DFT results

PBE+D3(BJ) run on CsK3Cl4 [C2/m], Rb substituting for Cs, 1 in 4 (remark: doubtful: it includes the strain energy of another functional's geometry) finished: ΔE_sub = -0.04 eV
GFN1-xTB (tight binding) run on Si2CGe [P3m1], neutral C vacancy (site 1 of 2), 32-atom cell finished: density of states within about 0.4 eV of the Fermi energy = 0.161 states/eV per atom
GGA-PBEsol run on Na2CdPb [F-43m], Bi_Cd, on 1 of 8 sublattice sites finished: density of states within about 0.4 eV of the Fermi energy = 0.279 states/eV per atom
r²SCAN run on GaAl5P3As3 [P3m1], neutral P_Ga, calculated in a cell of 48 atoms finished: calculated energy gap between occupied and unoccupied states = 0.000 eV
HSE run on orthorhombic germanium selenide, sheet, 3 ML finished: calculated minimum direct band gap = 1.375 eV [measured: GeSe (Pnma): smallest direct gap 1.52 eV (nanostructure, 4 layers, diffuse reflectance)]
r²SCAN run on Zr2N2S [P63/mmc], (11-20) surface, 5.4 Å film finished: EA = 4.71 eV
GGA-PBEsol run on ZrV2C3 [Immm] finished: average distance d_avg from V to the 6 nearest atoms = 2.133 Å
GGA-PBEsol run on Li2PtGa [F-43m] finished: formation energy = -0.63 eV per atom
GGA-PBE run on BaCu3Ga4 [P4/mmm], neutral v_Cu (8-fold site), calculated in a cell of 32 atoms finished: average nearest-neighbor outward relaxation at the defect site = -0.112 Å, greatest distance moved by any host atom = 0.112 Å
DFT-LDA run on Bi2Sb2SeTe5 [Cm], sheet, 1 layer thick finished: formation energy = -0.13 eV per atom
GGA-PBEsol run on TiCu, (11-20) film, roughly 8 Å in thickness, outermost Ti sites occupied by W finished: density of states within about 0.2 eV of the Fermi energy = 1.002 states/eV per atom
SevenNet-l3i5 (machine-learned potential) run on Na2TaNbO6 [R3] finished: Hill-averaged shear modulus G_H = 51.73 GPa, Hill-averaged Young's modulus = 134.0 GPa, second-order elastic constant C11 = 198.2 GPa, second-order elastic constant C12 = 71.26 GPa, second-order elastic constant C13 = 66.16 GPa, second-order elastic constant C33 = 179.4 GPa
DFT-LDA run on ordered W0.5Mo0.5O3 [Amm2], sheet, 2 ML (remark: doubtful) finished: WF = 8.29 eV
GGA-PBEsol run on ordered PtGe0.5Si0.5 [Pmc21], (010) facet, 6.0 Å slab finished: WF = 4.81 eV
PET-OMat-S (machine-learned potential) run on SiGe2N4 [I-42d], neutral N_i, 28-atom host supercell, chemical potentials taken from the elemental phases finished: energy of formation = 4.25 eV
SevenNet-l3i5+D3(BJ) (machine-learned potential) run on Ca4HfSn3O12 [P-1] finished: mean atomic volume = 12.6 A^3/atom